First-principles data

Formula, Symmetry, System, Theory, Remark, Result, measured
ordered PtGe0.25Si0.75, Pm, "(001) biaxial strain, ε = -0.5%", PBE, -, "average DOS within approximately ±0.2 eV of the Fermi level 0.245 states/eV per atom; energy relative to the unstrained structure 0.633 meV per atom; average in-plane normal stress (+ tensile, − compressive) -1.225 GPa", -
L12 Pt3Ag, -, "(110) biaxial strain, ε = +0.5%", PBEsol, -, "average DOS within approximately ±0.2 eV of the Fermi level 0.882 states/eV per atom; energy relative to the unstrained structure 0.864 meV per atom; average in-plane normal stress (+ tensile, − compressive) 1.770 GPa", -
iron tetraboride (FeB4), Pnnm, "(100) biaxial strain, ε = -2.4%", SCAN, -, "average DOS within approximately ±0.2 eV of the Fermi level 0.296 states/eV per atom; energy relative to the unstrained structure 18.60 meV per atom; average in-plane normal stress (+ tensile, − compressive) -17.19 GPa", -
MnNbSi2, P21, -, PBE, -, average DOS within approximately ±0.2 eV of the Fermi level 0.641 states/eV per atom; spin polarisation of the electronic states near the Fermi level 4.94 %; largest single-site spin moment (m_max) 1.391 Bohr magnetons, -
Fe3Pd, P-6m2, -, PBE, -, average DOS within approximately ±0.2 eV of the Fermi level 1.206 states/eV per atom; average vF 2.330 10⁵ m/s; spin polarisation of the electronic states near the Fermi level -73.65 %; largest single-site spin moment (m_max) 2.730 Bohr magnetons; direction-averaged Drude plasma frequency 5.426 eV; in-plane Drude plasma frequency 5.729 eV, -
Bi2RuFeO6, R3, -, AM05, -, average DOS within approximately ±0.2 eV of the Fermi level 0.664 states/eV per atom; spin polarisation of the electronic states near the Fermi level 21.21 %; largest single-site spin moment (m_max) 3.639 Bohr magnetons, -
CsCl-type silver fluoride, -, "ε_biax = +2% in the (001) plane, all other strains zero", PBEsol, doubtful, average DOS within approximately ±0.2 eV of the Fermi level 0.144 states/eV per atom, -
Mo2PS2, R-3m, at 4.5 GPa, PBE+D3(BJ), -, average DOS within approximately ±0.2 eV of the Fermi level 0.645 states/eV per atom, -
Na3In, I4/mmm, pressure: 6 GPa, PBEsol, -, average DOS within approximately ±0.2 eV of the Fermi level 0.471 states/eV per atom; average vF 6.390 10⁵ m/s, -
TiCoCuAl, Pmmm, -, revPBE, -, average DOS within approximately ±0.2 eV of the Fermi level 0.815 states/eV per atom; average vF 3.158 10⁵ m/s, -
SnPtSe4, P-3m1, -, LDA, -, average DOS within approximately ±0.2 eV of the Fermi level 0.182 states/eV per atom, -
Fe5Co3, Im-3m, "+3% biaxial strain in the (111) plane, other dimensions held", PBEsol, -, "average DOS within approximately ±0.2 eV of the Fermi level 0.441 states/eV per atom; spin polarisation of the electronic states near the Fermi level -26.95 %; largest single-site spin moment (m_max) 2.709 Bohr magnetons; energy relative to the unstrained structure 30.00 meV per atom; average in-plane normal stress (+ tensile, − compressive) 13.93 GPa", -
B2 indium bismuthide, -, -, PBE, -, average DOS within approximately ±0.2 eV of the Fermi level 0.579 states/eV per atom; average vF 11.13 10⁵ m/s, -
ZrMo3N4, P-3m1, pressure: 3 GPa, r²SCAN, -, average DOS within approximately ±0.2 eV of the Fermi level 0.367 states/eV per atom, -
Bi7As3, Cm, "(010) biaxial strain, ε = -2%", PBE, doubtful, average DOS within approximately ±0.2 eV of the Fermi level 0.147 states/eV per atom, -
Ti4GaC2Bi, P-6m2, +0.75% uniaxial strain along [0001], r²SCAN, -, average DOS within approximately ±0.2 eV of the Fermi level 0.449 states/eV per atom, -
Li2Cd2NAs, R3m, pressure: 15 GPa, SCAN, -, average DOS within approximately ±0.2 eV of the Fermi level 0.066 states/eV per atom, -
CsCl-type lithium auride, -, "ε_biax = +3% in the (111) plane, all other strains zero", AM05, -, "average DOS within approximately ±0.2 eV of the Fermi level 0.234 states/eV per atom; average vF 11.28 10⁵ m/s; energy relative to the unstrained structure 13.94 meV per atom; average in-plane normal stress (+ tensile, − compressive) 4.634 GPa", -
CrPtPdNi, Cmmm, -, AM05, -, average DOS within approximately ±0.2 eV of the Fermi level 1.267 states/eV per atom; spin polarisation of the electronic states near the Fermi level 44.36 %; largest single-site spin moment (m_max) 2.415 Bohr magnetons, -
iron(II) sulfide (FeS), P4/nmm, "ε_biax = +1.6% in the (001) plane, all other strains zero", r2SCAN+rVV10, -, average DOS within approximately ±0.2 eV of the Fermi level 0.473 states/eV per atom; average vF 3.358 10⁵ m/s, -
IrPd2NiGe2, P-4m2, -, PBE, -, average DOS within approximately ±0.2 eV of the Fermi level 0.384 states/eV per atom, -
Co3NiGe4, R3, "(0001) biaxial strain, ε = +1.6%", r²SCAN, "doubtful: the k-mesh, or the interpolation on it, may be too coarse", average DOS within approximately ±0.2 eV of the Fermi level 0.421 states/eV per atom, -
cupric oxide (CuO), Fm-3m, -, LDA, -, average DOS within approximately ±0.2 eV of the Fermi level 0.679 states/eV per atom; average vF 4.942 10⁵ m/s, -
IrCu2Al, P4/mmm, -, SCAN, -, average DOS within approximately ±0.2 eV of the Fermi level 0.504 states/eV per atom; average vF 4.544 10⁵ m/s, -
δ′-NbN, P63/mmc, started as P63/mmc, r²SCAN, -, average DOS within approximately ±0.2 eV of the Fermi level 0.180 states/eV per atom; average vF 4.548 10⁵ m/s; Hill-averaged shear modulus GH 212.8 GPa; E_VRH 526.7 GPa; stiffness matrix element C11 618.5 GPa; stiffness matrix element C12 224.5 GPa, "NbN (hexagonal epsilon-NbN, P63/mmc): shear modulus 200.5 GPa (ceramic, 300 K, ultrasonic interferometry); NbN (ε, hexagonal, P63/mmc): Young's modulus 480 GPa"
B2 CoGa, Pm-3m, "uniaxial strain ∥ [111]: +1.6%, transverse dimensions constant", PBE, -, "average DOS within approximately ±0.2 eV of the Fermi level 0.639 states/eV per atom; average vF 2.485 10⁵ m/s; energy relative to the unstrained structure 2.612 meV per atom; uniaxial stress (+ tensile, − compressive) 4.651 GPa", -
SrAl2PbO6, P4/mmm, at 6 GPa, LAK, -, average DOS within approximately ±0.2 eV of the Fermi level 0.429 states/eV per atom, -
NbCrP8, C2, -, PBE, -, average DOS within approximately ±0.2 eV of the Fermi level 0.276 states/eV per atom, -
CoAg2Cu, P2/m, on the lattice of CoNi2Cu, revPBE, -, average DOS within approximately ±0.2 eV of the Fermi level 0.545 states/eV per atom; average vF 4.485 10⁵ m/s; spin polarisation of the electronic states near the Fermi level -45.74 %; largest single-site spin moment (m_max) 1.216 Bohr magnetons, -
RuFeAl2, P4/mmm, pressure: 6 GPa, PBEsol, -, average DOS within approximately ±0.2 eV of the Fermi level 0.914 states/eV per atom; average vF 3.592 10⁵ m/s; spin polarisation of the electronic states near the Fermi level -43.26 %; largest single-site spin moment (m_max) 0.782 Bohr magnetons, -
Fe3Co2Ni, P4/mmm, -, WC, -, average DOS within approximately ±0.2 eV of the Fermi level 1.069 states/eV per atom; spin polarisation of the electronic states near the Fermi level -71.81 %; largest single-site spin moment (m_max) 2.774 Bohr magnetons, -
Zr2AsN2, I4/mmm, pressure: 2 GPa, PBEsol+SOC, -, average DOS within approximately ±0.2 eV of the Fermi level 0.257 states/eV per atom, -